First-principles data

We ran PBE on fcc nickel and found that its elastic tensor component C44 is 131.8 GPa and its largest atomic spin magnetic moment is 0.656 μ_B. When it is measured, the C44 is 124.7 GPa (single crystal, 293 K, adiabatic) and the ordered moment is 0.6 μB (fcc, for Ni, 0 K, neutron diffraction).
When fluorite-type Ga2Pt is calculated with LDA, the elastic tensor component C44 is 28.07 GPa.
We ran LDA on ZrSiTe (zirconium silicon telluride) in P4/nmm, tetragonal (remark: doubtful: it relaxed to a cell whose proportions differ from the given one's by over 8%) and found that its elastic tensor component C44 is 60.23 GPa, its VRH Poisson's ratio is 0.195, its speed of sound (longitudinal, polycrystalline) is 4.525 km/s, its transverse elastic wave velocity in the polycrystal is 2.786 km/s and its Debye temperature (elastic) is 332.9 K.
When Rb2Cs2PI in R-3m is calculated with LDA (remark: doubtful), the elastic tensor component C44 is 4.40 GPa, the VRH Poisson's ratio is 0.344, the speed of sound (longitudinal, polycrystalline) is 2.139 km/s, the transverse elastic wave velocity in the polycrystal is 1.042 km/s and the Debye temperature (elastic) is 94.88 K.
When InS (indium(II) sulfide) in Fm-3m, cubic is calculated with r²SCAN, the elastic tensor component C44 is 18.70 GPa.
We ran PET-OMat-S (machine-learned potential) on Ni2PtFe3 in P4/mmm, tetragonal and found that its elastic tensor component C44 is 115.8 GPa, its VRH Poisson's ratio is 0.275, its speed of sound (longitudinal, polycrystalline) is 5.191 km/s, its transverse elastic wave velocity in the polycrystal is 2.890 km/s and its Debye temperature (elastic) is 416.1 K.
We ran PET-MAD-S 1.6 (machine-learned potential) on trigonal Te in P3121 (remark: doubtful: it relaxed to a cell whose proportions differ from the given one's by over 8%) and found that its elastic tensor component C44 is 22.63 GPa, its VRH Poisson's ratio is 0.303, its speed of sound (longitudinal, polycrystalline) is 2.214 km/s, its transverse elastic wave velocity in the polycrystal is 1.177 km/s and its Debye temperature (elastic) is 118.0 K. Measurements on it find a C44 of 31 GPa, a Poisson's ratio of 0.33 (hexagonal), a longitudinal speed of sound of 2610 m/s, or 2.61 km/s, a transverse speed of sound of 1.41 km/s (polycrystal, 98% dense, ultrasonic pulse-echo) and a Debye temperature of 153 K (low-temperature value).
When CoMo2MnGe2 in P3m1, trigonal is calculated with SevenNet-l3i5 (machine-learned potential), the elastic tensor component C44 is 28.19 GPa.
We ran CHGNet 0.3.0 (machine-learned potential) on Pd5Ca in P6/mmm, hexagonal (lattice parameters set to CaCu5 values) and found that its elastic tensor component C44 is 110.8 GPa, its VRH Poisson's ratio is 0.370, its speed of sound (longitudinal, polycrystalline) is 6.397 km/s, its transverse elastic wave velocity in the polycrystal is 2.901 km/s and its Debye temperature (elastic) is 393.7 K.
When CdCl2 (cadmium dichloride) in R-3m, rhombohedral is calculated with PET-OMAD-S+D3(BJ) (machine-learned potential), the elastic tensor component C44 is 8.07 GPa and the VRH Poisson's ratio is 0.297.
When BiRbSe2 in R-3m, rhombohedral is calculated with MACE-MPA-0 (machine-learned potential), the elastic tensor component C44 is 18.61 GPa, the VRH Poisson's ratio is 0.258, the speed of sound (longitudinal, polycrystalline) is 3.067 km/s, the transverse elastic wave velocity in the polycrystal is 1.751 km/s and the Debye temperature (elastic) is 180.4 K.
We ran Stillinger-Weber (force field) on wurtzite HgS in P63mc (started as wurtzite) and found that its elastic tensor component C44 is 21.88 GPa, its ΔE relative to P63mc (form 1) is 0.00 meV/atom, its VRH Poisson's ratio is 0.342, its speed of sound (longitudinal, polycrystalline) is 3.623 km/s, its transverse elastic wave velocity in the polycrystal is 1.776 km/s and its Debye temperature (elastic) is 202.7 K. Measurements on HgS (cinnabar, P3121) find a longitudinal speed of sound of 2.4 km/s and a transverse speed of sound of 1.27 km/s. Measurements on HgS (phase not stated) find a Debye temperature of 152 K (calorimetric, extrapolated to 0 K).
When Al4NiCoPt2 in P4/mmm, tetragonal is calculated with PET-OMat-S (machine-learned potential), the elastic tensor component C44 is 96.14 GPa, the VRH Poisson's ratio is 0.339, the speed of sound (longitudinal, polycrystalline) is 5.170 km/s, the transverse elastic wave velocity in the polycrystal is 2.550 km/s and the Debye temperature (elastic) is 359.1 K.
We ran PBE on GaInPSb in P3m1, trigonal and found that its elastic tensor component C44 is 21.37 GPa, its VRH Poisson's ratio is 0.279, its calculated Vickers hardness (empirical relation) is 3.853 GPa, its speed of sound (longitudinal, polycrystalline) is 4.096 km/s, its transverse elastic wave velocity in the polycrystal is 2.267 km/s and its Debye temperature (elastic) is 247.0 K.
When HfO2 (hafnium(IV) oxide) in P4_2/nmc, tetragonal is calculated with PET-OMAD-S (machine-learned potential), the elastic tensor component C44 is 28.42 GPa and the VRH Poisson's ratio is 0.324. When HfO2 (phase not stated) is measured, the Poisson's ratio is 0.2.
We ran PET-MAD-S 1.6 (machine-learned potential) on HgCd2S3 in P3m1, trigonal and found that its elastic tensor component C44 is 11.43 GPa, its VRH Poisson's ratio is 0.394, its speed of sound (longitudinal, polycrystalline) is 3.682 km/s, its transverse elastic wave velocity in the polycrystal is 1.543 km/s and its Debye temperature (elastic) is 176.2 K.
When Al3P2As in I-4m2 is calculated with MACE-MPA-0 (machine-learned potential), the elastic tensor component C44 is 58.04 GPa, the VRH Poisson's ratio is 0.304, the calculated Vickers hardness (empirical relation) is 6.348 GPa, the speed of sound (longitudinal, polycrystalline) is 7.300 km/s, the transverse elastic wave velocity in the polycrystal is 3.872 km/s and the Debye temperature (elastic) is 463.3 K.
When AlW3C2 in P6_3/mmc, hexagonal is calculated with PET-OMat-S (machine-learned potential), the elastic tensor component C44 is 118.2 GPa, the VRH Poisson's ratio is 0.310, the speed of sound (longitudinal, polycrystalline) is 5.243 km/s, the transverse elastic wave velocity in the polycrystal is 2.749 km/s and the Debye temperature (elastic) is 394.4 K.
When AlGa2Sb2As in P3m1, trigonal is calculated with PET-OMAD-S (machine-learned potential), the elastic tensor component C44 is 25.51 GPa.
When ZrMoCN in P4/mmm, tetragonal is calculated with PET-OMAD-S (machine-learned potential), the elastic tensor component C44 is 86.88 GPa, the VRH Poisson's ratio is 0.271, the speed of sound (longitudinal, polycrystalline) is 7.381 km/s, the transverse elastic wave velocity in the polycrystal is 4.139 km/s and the Debye temperature (elastic) is 616.3 K.
We ran SevenNet-l3i5 (machine-learned potential) on Zn3Ga2O6 in R3m and found that its elastic tensor component C44 is 44.54 GPa, its VRH Poisson's ratio is 0.369, its speed of sound (longitudinal, polycrystalline) is 6.178 km/s, its transverse elastic wave velocity in the polycrystal is 2.817 km/s and its Debye temperature (elastic) is 418.1 K.
We ran PET-OMat-S (machine-learned potential) on Fe4Rh in R-3m, rhombohedral and found that its elastic tensor component C44 is 59.54 GPa.
When InNbCGe in R3m is calculated with PET-MAD-S 1.6 (machine-learned potential) (remark: doubtful: it relaxed to a cell whose proportions differ from the given one's by over 8%), the elastic tensor component C44 is 1.25 GPa and the VRH Poisson's ratio is 0.469.
When Bi6GaIn5 in P-4m2, tetragonal is calculated with PET-OMAD-S (machine-learned potential), the elastic tensor component C44 is 19.67 GPa.
When NbZrSiN in R3m, rhombohedral is calculated with MACE-MPA-0 (machine-learned potential), the elastic tensor component C44 is 66.11 GPa, the VRH Poisson's ratio is 0.333, the speed of sound (longitudinal, polycrystalline) is 5.406 km/s, the transverse elastic wave velocity in the polycrystal is 2.702 km/s and the Debye temperature (elastic) is 367.2 K.
When Mg3Cd3S5Se in P3m1 is calculated with PET-OMAD-S (machine-learned potential), the elastic tensor component C44 is 41.26 GPa.
When IrScAs in P-62m, hexagonal is calculated with PET-MAD-S 1.6 (machine-learned potential), the elastic tensor component C44 is 56.48 GPa, the VRH Poisson's ratio is 0.316, the speed of sound (longitudinal, polycrystalline) is 4.792 km/s, the transverse elastic wave velocity in the polycrystal is 2.487 km/s and the Debye temperature (elastic) is 326.2 K.
We ran PET-MAD-S 1.6 (machine-learned potential) on VTa3O10 in P-4, tetragonal and found that its elastic tensor component C44 is 44.66 GPa, its VRH Poisson's ratio is 0.170, its speed of sound (longitudinal, polycrystalline) is 4.319 km/s, its transverse elastic wave velocity in the polycrystal is 2.723 km/s and its Debye temperature (elastic) is 376.3 K.
When AlScN2 in R-3m, rhombohedral is calculated with PET-OMAD-S (machine-learned potential), the elastic tensor component C44 is 129.4 GPa, the VRH Poisson's ratio is 0.232, the speed of sound (longitudinal, polycrystalline) is 9.950 km/s, the transverse elastic wave velocity in the polycrystal is 5.881 km/s and the Debye temperature (elastic) is 908.6 K.
We ran PET-OMat-S (machine-learned potential) on Cu6S3SeTe2 in P3m1, trigonal and found that its elastic tensor component C44 is 11.22 GPa.
We ran SevenNet-0+D3(BJ) (machine-learned potential) on Ta2NaLiO6 in R3, rhombohedral and found that its elastic tensor component C44 is 70.31 GPa, its VRH Poisson's ratio is 0.248, its speed of sound (longitudinal, polycrystalline) is 5.436 km/s, its transverse elastic wave velocity in the polycrystal is 3.146 km/s and its Debye temperature (elastic) is 462.3 K.
We ran PBEsol on SiSn in P-6m2 and found that its elastic tensor component C44 is 25.79 GPa, its VRH Poisson's ratio is 0.259, its calculated Vickers hardness (empirical relation) is 5.388 GPa, its speed of sound (longitudinal, polycrystalline) is 4.918 km/s, its transverse elastic wave velocity in the polycrystal is 2.804 km/s and its Debye temperature (elastic) is 309.8 K.